## ordered CuGaSe$_{0.5}$Te$_{1.5}$ (Cm)
DFT-r2SCAN results
volume: 26.0 Å³ per atom

## Ti$_{4}$MgCa$_{3}$O$_{12}$ (Pm)
BEEF-vdW results
volume: 11.4 Å³ per atom

## Pt2Cu (Cmcm)
SevenNet-l3i5 (machine-learned potential) results
volume: 14.5 Å³ per atom

## ordered ZnSe$_{0.5}$Te$_{0.5}$ (I-42d)
DFT-r2SCAN results
volume: 25.5 Å³ per atom

## PtHg4Cu3 (Pmmm)
DFT-r2SCAN results
volume: 16.6 Å³ per atom

## Ga$_{3}$Ba (P6$_{3}$/mmc)
DFT-PBEsol results
volume: 25.0 Å³ per atom

## Ca$_{6}$SeTe$_{4}$S (C2/m)
DFT-PBEsol results
volume: 28.7 Å³ per atom

## FeNb2O6 (C2/m)
r2SCAN+rVV10 results
volume: 12.2 Å³ per atom
observed: FeNb2O6 (Pbcn): volume 11.47 Å³/atom (diffraction)

## Fe (P6/mmm)
MEAM (force field) results
volume: 11.9 Å³ per atom
observed: Fe (Im-3m): volume 11.64 Å³/atom (10 K, diffraction)

## CsVO3 (Pbcm)
DFT-PBEsol results
volume: 19.0 Å³ per atom
observed: volume 19.11 Å³/atom (diffraction)

## Ti8C3N2 (C2/m)
r2SCAN+D3(BJ)-ATM results
volume: 11.9 Å³ per atom

## Ba4SnSi2Ge9 (Cm)
PET-MAD-S 1.6 (machine-learned potential) results
volume: 25.7 Å³ per atom